Task: estimate the r2SCAN meta-GGA result for SnWO₅ in Cc.
Answer: lattice constant a 13.04 Å, b-axis length 4.849 Å, cell parameter along the c axis 5.527 Å, crystal density 7.538 g/cm³, average nearest-neighbor distance ⟨d_NN⟩ 1.873 Å and interaxial angle β in the conventional cell 105.3 °

Task: estimate the GGA-PBEsol result for nickel (Ni) in Fm-3m.
Answer: lattice constant a 3.462 Å, crystal density 9.393 g/cm³ and average nearest-neighbor distance ⟨d_NN⟩ 2.448 Å
Measurements on it find a = 3.52 Å (fcc, 298 K) and a density of 8.9 g/cm³ (fibre).

Q: What does PBE+D3(BJ) give for SnMoS₂Se₂ in P3m1 ((0001) biaxial strain, ε = +1.6%)?
A: The lattice constant a is 3.488 Å, the cell parameter along the c axis is 12.04 Å, the crystal density is 5.720 g/cm³, the average nearest-neighbor distance ⟨d_NN⟩ is 2.567 Å, the minimum first-shell distance around Sn is 2.587 Å and the first-shell Sn bond distance (max.) is 2.689 Å.

Task: estimate the r2SCAN meta-GGA result for HfTa2C2Si in P-3m1 (at 5 GPa).
Answer: lattice constant a 3.143 Å, cell parameter along the c axis 9.252 Å, crystal density 12.43 g/cm³, average nearest-neighbor distance ⟨d_NN⟩ 2.277 Å, minimum first-shell distance around Ta 2.156 Å and first-shell Ta bond distance (max.) 2.156 Å

Task: estimate the PBE+D3(BJ) result for TaWSe₄ in Pmmn (uniaxial strain ∥ [001]: -1%).
Answer: lattice constant a 3.361 Å, b-axis length 12.68 Å, cell parameter along the c axis 5.752 Å, crystal density 9.223 g/cm³, average nearest-neighbor distance ⟨d_NN⟩ 2.549 Å and minimum first-shell distance around Se 2.537 Å
In experiments on unstrained W0.50Ta0.50Se2 (alloy, CdCl2 type, R-3m), the density is 8.999 g/cm³ (powder, X-ray density).

Task: estimate the GGA-PBEsol result for Cu in Fm-3m.
Answer: lattice constant a 3.578 Å, crystal density 9.213 g/cm³ and average nearest-neighbor distance ⟨d_NN⟩ 2.530 Å
As measured, it has a = 3.62 Å (fcc, 300 K) and a density of 8.93 g/cm³ (wire).

Task: estimate the GGA-PBEsol result for calcite-type VBO3 in R-3c (-1.2% biaxial strain in the (0001) plane).
Answer: lattice constant a 4.542 Å, cell parameter along the c axis 14.60 Å, crystal density 4.193 g/cm³, average nearest-neighbor distance ⟨d_NN⟩ 1.503 Å, minimum first-shell distance around O 1.380 Å and first-shell O bond distance (max.) 1.380 Å
Experimentally, unstrained VBO3 (R-3c) has a = 4.573, c = 14.32 Å (diffraction).

Q: What does GGA-PBEsol give for ZrTi₂CrC₄ in C2/m ((001) biaxial strain, ε = +0.5%)?
A: The lattice constant a is 10.21 Å, the b-axis length is 3.103 Å, the cell parameter along the c axis is 5.271 Å, the crystal density is 5.789 g/cm³, the average nearest-neighbor distance ⟨d_NN⟩ is 2.137 Å and the minimum first-shell distance around Ti is 2.113 Å.

Q: What does r2SCAN meta-GGA give for CuAlTi₂O₆ in R3 ((0001) biaxial strain, ε = -1.5%)?
A: The lattice constant a is 4.940 Å, the cell parameter along the c axis is 13.63 Å, the crystal density is 4.882 g/cm³, the average nearest-neighbor distance ⟨d_NN⟩ is 1.886 Å, the minimum first-shell distance around Al is 1.882 Å and the first-shell Al bond distance (max.) is 1.956 Å.

Q: What does PBE+U give for Eu₂Ru₃Ga₅ in Ibam?
A: The lattice constant a is 10.03 Å, the b-axis length is 12.95 Å and the cell parameter along the c axis is 5.923 Å.

Q: What does r2SCAN meta-GGA give for stannite Cu₂HgGeS₄ in I-42m ((001) biaxial strain, ε = -1%)?
A: The lattice constant a is 5.454 Å, the cell parameter along the c axis is 10.63 Å, the crystal density is 5.551 g/cm³, the average nearest-neighbor distance ⟨d_NN⟩ is 2.300 Å, the minimum first-shell distance around Ge is 2.251 Å and the first-shell Ge bond distance (max.) is 2.251 Å.
When unstrained Cu2HgGeS4 (low-temperature tetragonal, I-42m) is measured, the density is 5.5339 g/cm³ (calculated from X-ray cell). When unstrained Cu2HgGeS4 (I-42m) is measured, a = 5.49 Å.

Q: What does r2SCAN meta-GGA give for Zr₂Nb₃N₅ in R-3m (external pressure of 4.5 GPa)?
A: The lattice constant a is 3.161 Å, the cell parameter along the c axis is 38.38 Å, the crystal density is 7.968 g/cm³, the average nearest-neighbor distance ⟨d_NN⟩ is 2.219 Å, the minimum first-shell distance around N is 2.196 Å and the first-shell N bond distance (max.) is 2.265 Å.